{"formula": "D022 WNi3", "xc": "GGA-PBEsol", "mean atomic volume [Å3/atom]": 12}
{"formula": "ThSiSe", "sg": "I4/mmm", "case": "+4.5% shear strain between [110] and [001]", "xc": "WC", "DOS within ~0.2 eV of EF [states/eV per atom]": 0.170}
{"formula": "In6GaPAs6", "sg": "R3m, No. 160", "xc": "PET-OMAD-S (machine-learned potential)", "GH [GPa]": 25.47, "E_Hill [GPa]": 66.24, "C11 [GPa]": 93.81, "C12 [GPa]": 36.70, "C13 [GPa]": 33.18, "C33 [GPa]": 104.5}
{"formula": "InBPSb", "sg": "Pmm2, No. 25", "xc": "PET-OMat-S (machine-learned potential)", "remark": "without LO-TO splitting", "highest Γ-point phonon frequency [1/cm]": 734}
{"formula": "LaCr2Si2C", "sg": "P4/mmm, No. 123", "xc": "r2SCAN meta-GGA", "minimum optical phonon frequency ω_min at the Γ point (imaginary modes negative) [1/cm]": 161.1}
{"formula": "ScInSb2S6", "sg": "R3m, No. 160", "case": "(0001) biaxial strain, ε∥ = +3%, ε⊥ = 0", "xc": "r2SCAN+rVV10", "energy difference ΔE with respect to the unstrained lattice [meV/atom]": 17.81, "average in-plane stress (σxx + σyy)/2 (tensile > 0) [GPa]": 3.868}
{"formula": "L10 iron platinum", "case": "lattice parameters set to RuPt values", "experimental value": "unstrained FePt (P4/mmm): net moment = 1.7 μB/atom", "xc": "MS-PBEl", "magnetization M [μB/atom]": 1.7}
{"formula": "Fe7Co", "sg": "R-3m, No. 166", "xc": "SCAN+rVV10", "DOS within ~0.2 eV of EF [states/eV per atom]": 0.676, "spin polarization near the Fermi level [%]": -56.50, "largest on-site spin moment [Bohr magnetons]": 2.754}
{"formula": "VPd2Ni", "sg": "P4/mmm, No. 123", "xc": "HSE06 hybrid DFT", "ΔHf [eV atom⁻¹]": -0.1}
{"formula": "ZnNb2B6", "sg": "P6/mmm", "xc": "GGA-PBEsol", "mean atomic volume [Å3/atom]": 9}
{"formula": "Ti2GaC", "sg": "R-3m, No. 166", "xc": "r2SCAN+rVV10", "DOS within ~0.2 eV of EF [states/eV per atom]": 0.311, "average Fermi velocity [10⁵ m/s]": 4.729}
{"formula": "MoRuIrSi3", "sg": "Pmm2, No. 25", "xc": "BEEF-vdW", "DOS within ~0.4 eV of EF [states/eV per atom]": 0.484}
{"formula": "Na4Be4AsP3", "sg": "I4mm, No. 107", "case": "3 GPa", "xc": "evGW@r2SCAN", "calculated bandgap energy [eV]": 2.6}
{"formula": "Ag4Br3I", "sg": "Pm-3m", "xc": "vdW-DF-cx", "maximum zone-centre vibrational frequency of the computational cell [1/cm]": 139.9}
{"formula": "MgCdSn2P2As2", "sg": "P1, No. 1", "case": "uniaxial strain ∥ [100]: +3%, transverse dimensions constant", "xc": "DFT-LDA", "remark": "doubtful: the gap is so narrow that the bands may be crossed or inverted", "calculated minimum direct band gap [eV]": 0.134}
{"formula": "thallium aluminum molybdate", "sg": "P-3m1, No. 164", "xc": "GGA-PBEsol", "mean atomic volume [Å3/atom]": 16}
{"formula": "chalcostibite copper antimony disulphide", "experimental value": "formation enthalpy = -119 kJ/mol (298 K, EMF)", "xc": "AM05", "remark": "doubtful: it includes the strain energy of another functional's geometry", "ΔHf [eV atom⁻¹]": -0.2}
{"formula": "Ta3In", "sg": "P4/mmm", "xc": "PET-OMAD-S (machine-learned potential)", "ΔHf [eV atom⁻¹]": 0.0}
{"formula": "Cr2CSn", "sg": "P6_3/mmc, No. 194", "xc": "MS1", "remark": "doubtful: it includes the strain energy of another functional's geometry", "ΔHf [eV atom⁻¹]": 0.2}
{"formula": "PbSn5Se6", "sg": "C2/m, No. 12", "case": "+1.2% [001]/[010] shear strain", "xc": "HSE06 hybrid DFT", "energy difference ΔE with respect to the unstrained lattice [meV/atom]": 0.420, "σ_shear [GPa]": 0.402}
{"formula": "TaIrRhAl", "sg": "R3m", "xc": "GGA-PBEsol", "calculated density [g/cm^3]": 14.05, "avg. NN distance rNN [Å]": 2.681, "lattice parameter a [Å]": 4.380, "cell length c [Å]": 10.74, "average nearest-neighbor distance at the 8-coordinate Rh site [Å]": 2.683}
{"formula": "HfZrNb2Si2", "sg": "I4mm", "xc": "GGA-PBEsol", "DOS within ~0.2 eV of EF [states/eV per atom]": 0.471}
{"formula": "Hf3S3Se2Te", "sg": "P3m1, No. 156", "case": "+0.75% (0001) biaxial strain", "xc": "r2SCAN+D3(BJ)", "minimum optical phonon frequency ω_min at the Γ point (imaginary modes negative) [1/cm]": 17.49}
{"formula": "Y4Te3Se5", "sg": "Fmm2, No. 42", "xc": "GGA-PBEsol", "mean atomic volume [Å3/atom]": 24}
{"formula": "SrPtO3", "sg": "Imma", "xc": "DFT-LDA", "remark": "doubtful: the gap is so narrow that the bands may be crossed or inverted", "calculated minimum direct band gap [eV]": 0.183}
{"formula": "ScPt5S", "sg": "P4/mmm, No. 123", "xc": "GGA-PBEsol", "C33 [GPa]": 266.1, "C44 [GPa]": 47.77, "Hill-averaged Poisson ratio": 0.374, "isotropic aggregate VP [km/s]": 4.177, "polycrystalline shear wave velocity [km/s]": 1.873, "Debye characteristic temperature from elastic data [K]": 251.8}
{"formula": "LaOsSi3", "sg": "I4mm, No. 107", "xc": "optPBE-vdW", "ΔHf [eV atom⁻¹]": -0.6}
{"formula": "CuInSe2", "sg": "P3m1", "experimental value": "CuInSe2 (chalcopyrite, I-42d): Debye temperature = 221.9 K", "xc": "PET-OMAD-S (machine-learned potential)", "Debye characteristic temperature from elastic data [K]": 207.3}
{"formula": "beta-PbO2", "sg": "P42/mnm", "xc": "PET-OMAD-S (machine-learned potential)", "minimum optical phonon frequency ω_min at the Γ point (imaginary modes negative) [1/cm]": -85.57}
{"formula": "WMoN", "sg": "P2/m", "xc": "mBEEF", "DOS within ~0.2 eV of EF [states/eV per atom]": 0.540}
{"formula": "ErPtP", "sg": "F-43m, No. 216", "xc": "HSE12", "magnetization M [μB/atom]": 1.0}
{"formula": "Hf4S5Te3", "sg": "P3m1, No. 156", "xc": "rVV10", "minimum optical phonon frequency ω_min at the Γ point (imaginary modes negative) [1/cm]": 12.19}